First-principles data

triclinic Cu16Zn8Sn7RuSe24S8 (P1); DFT-r2SCAN; average volume per atom: 22.0 A^3/atom
CeCo2As2 (I4/mmm); DFT-r2SCAN; average volume per atom: 16.6 A^3/atom
tetragonal SmAu2Zn9 (I4_1/amd); DFT-r2SCAN; average volume per atom: 16.1 A^3/atom
orthorhombic HfSnO4 (Cmmm); DFT-r2SCAN; average volume per atom: 12.3 A^3/atom
antiperovskite Y3TlC; r2SCAN+rVV10; average volume per atom: 23.4 A^3/atom
tetragonal Zr4NiP (I422); DFT-r2SCAN; average volume per atom: 18.4 A^3/atom
orthorhombic GdAg2Au (Pmmn); DFT-r2SCAN; average volume per atom: 20.3 A^3/atom
Ag5GeO4 (P21/c); DFT-r2SCAN; average volume per atom: 14.6 A^3/atom; vs experiment: volume 14.56 Å³/atom (diffraction)
triclinic cupric tungstate (P-1); DFT-r2SCAN; average volume per atom: 11.1 A^3/atom; vs experiment: volume 11.02 Å³/atom (diffraction)
zinc-blende platinum mononitride; DFT-r2SCAN; average volume per atom: 13.3 A^3/atom
orthorhombic BaErCuS3 (Cmcm); DFT-HSE06; average volume per atom: 22.8 A^3/atom
YZrPb (P4/nmm); DFT-r2SCAN; average volume per atom: 26.9 A^3/atom
tetragonal RbSnTe2 (I4/mcm); r2SCAN+rVV10; average volume per atom: 36.1 A^3/atom
orthorhombic LuIn2 (Cmmm); r2SCAN+rVV10; average volume per atom: 23.6 A^3/atom
C14 YRu2; DFT-PBEsol; average volume per atom: 17.2 A^3/atom
monoclinic Ba7BeSn12O32 (Cm); r2SCANh; average volume per atom: 16.0 A^3/atom